When Sn<sub>4</sub>TeSe<sub>7</sub> (space group R3m, no. 160) is calculated with HSE06, the calculated least direct gap is 0.62 eV.
When (As<sub>2</sub>F<sub>2</sub>)(AsCl<sub>3</sub>)<sub>6</sub> (space group P-1, no. 2) is calculated with HSE06, the calculated least direct gap is 2.82 eV.
We ran HSE06 on TiSnSi<sub>2</sub>Se<sub>6</sub> (space group P-31c, no. 163) and found that its calculated least direct gap is 1.15 eV.
When Al<sub>4</sub>As<sub>2</sub>S<sub>3</sub> (space group Pna2<sub>1</sub>, no. 33) is calculated with HSE06, the calculated least direct gap is 3.53 eV.
We ran HSE06 on GaGe<sub>8</sub>As (space group Imm2, no. 44) and found that its calculated least direct gap is 0.68 eV, its density is 5.23 g/cm³ and its energy above competing phases is 35 meV/atom.
We ran HSE06 on PtSn<sub>3</sub>Se<sub>4</sub>S<sub>4</sub> (space group P-3m1, no. 164) and found that its calculated least direct gap is 1.73 eV.
When germanium diiodide (space group P6<sub>3</sub>/mmc, no. 194) is calculated with HSE06, the calculated least direct gap is 2.81 eV. In the lab, GeI2 (P-3m1) shows a band gap of 2.59 eV (optical measurement).
We ran HSE06 on La<sub>2</sub>YGa<sub>3</sub>Al<sub>2</sub>O<sub>12</sub> (space group I4<sub>1</sub>/acd, no. 142) and found that its calculated least direct gap is 5.27 eV and its calculated band gap with spin-orbit coupling is 5.26 eV.